Simulation summary

| Formula | Symmetry | Case | expt. | Method | Remark | Result |
|---|---|---|---|---|---|---|
| B3As2Sb | I-4m2 | - | - | r2SCAN | - | lattice parameter a 3.495 angstrom; cell length c 14.88 angstrom; D_calc 5.558 g/cm³; mean nearest-neighbor separation 2.121 angstrom; smallest first-neighbour distance of boron 2.098 angstrom; maximum first-shell bond length around boron 2.226 angstrom |
| AuSi2P3 | Imm2 | - | - | r2SCAN | - | E_f -0.18 eV per atom |
| MgSnBr6 | R-3 | (0001)-plane biaxial strain: +3% | - | HSE06 | - | computed band gap 2.22 eV |
| ZrAuAl | F-43m | - | - | r2SCAN | - | volume 20.8 Å3/atom |
| 1T-HfSe2 | P-3m1 | -1.6% strain applied along the [1-100] axis | - | r2SCAN+D3(BJ) | - | energy relative to the unstrained structure 2.460 meV atom⁻¹; uniaxial stress σ (positive in tension) -1.957 GPa |
| GaAlTe3 | Cmc2_1 | - | - | SCAN+rVV10 | - | electron effective mass m* 0.25 m_e |
| Mg3ZnO4 | C2/m | (010)-plane biaxial strain: -0.8% | - | r2SCAN | - | computed band gap 4.14 eV |
| Ti2Pt2GeSn | R3m | - | - | LDA | - | computed band gap 0.77 eV |
| CoNi3F4Br4 | Cm | - | - | HSE06 | not the ground state | computed band gap 3.38 eV |
| LaYCo | Immm | under 2 GPa | - | r2SCAN | doubtful: the average over energy may be far from the value at the Fermi level itself, and can even change the other way | density of states N(E) averaged over approximately E_F ± 0.2 eV 0.810 states/eV per atom |
| Mg7BeSe8 | P3m1 | - | - | PBEsol | - | Δn (n_e − n_o) 0.025 |
| tetragonal scheelite BiVO4 | I4_1/a | - | BiVO4 (C2/c): highest zone-centre phonon 831 cm⁻¹ (295 K, Raman scattering) | LDA | without LO-TO splitting | highest phonon wavenumber at q = 0 (without LO–TO splitting) 825 cm⁻¹ |
| NbRh4Al5 | P4/mmm | - | - | HSE06 | - | density of states N(E) averaged over approximately E_F ± 0.2 eV 0.227 states/eV per atom; VRH shear modulus G 109.6 GPa; VRH-averaged elastic modulus E 278.1 GPa; elastic stiffness constant C11 363.3 GPa; elastic stiffness constant C12 114.0 GPa; elastic stiffness constant C13 140.9 GPa |
| Sr2PtAuZn2Si4 | C222 | - | - | vdW-DF | - | volume 20.3 Å3/atom |
| La2Pt2SbAs | C2/m | - | - | MACE-MPA-0 (machine-learned potential) | - | volume 24.5 Å3/atom |
| Ti3In | I4/mmm | - | - | r2SCAN | - | volume 18.0 Å3/atom |
| AlSb | F-43m | +0.75% shear strain between [110] and [001] | - | r2SCAN | - | lowest ω_opt(Γ) (< 0 if imaginary) 313.2 cm⁻¹ |
| FrBaF3 | Pm-3m | - | - | r2SCAN | - | average ε_∞ 2.226; static refractive index n(0) averaged over directions 1.492; Δn (n_e − n_o) 0.000 |
| Ni2AgGe | P4/mmm | - | - | r2SCAN | - | density of states N(E) averaged over approximately E_F ± 0.2 eV 0.682 states/eV per atom; average Fermi velocity 3.328 10⁵ m/s |
| Pb2SnGeP4 | I-4 | - | - | PET-MAD-S 1.6 (machine-learned potential) | - | lowest ω_opt(Γ) (< 0 if imaginary) 34.37 cm⁻¹ |
| Mg2Pb5S4Se3 | R3m | - | - | HSE06 | - | computed direct band gap 1.110 eV; m_h* (harmonic average over directions) 0.204 m_e |
| BaLa2Ag3 | P4/mmm | - | - | r2SCAN+SOC | - | E_f -0.25 eV per atom |
| HgZnS2 | Cm | - | - | DD-RSH-CAM | - | computed direct band gap 1.926 eV |
| cubic perovskite SrFeO3 | Pm-3m | +3% biaxial strain in the (110) plane | unstrained SrFeO3 (cubic perovskite, Pm-3m): highest zone-centre phonon 559 cm⁻¹ (300 K, far-infrared ellipsometry) | r2SCAN | without LO-TO splitting | highest phonon wavenumber at q = 0 (without LO–TO splitting) 523 cm⁻¹ |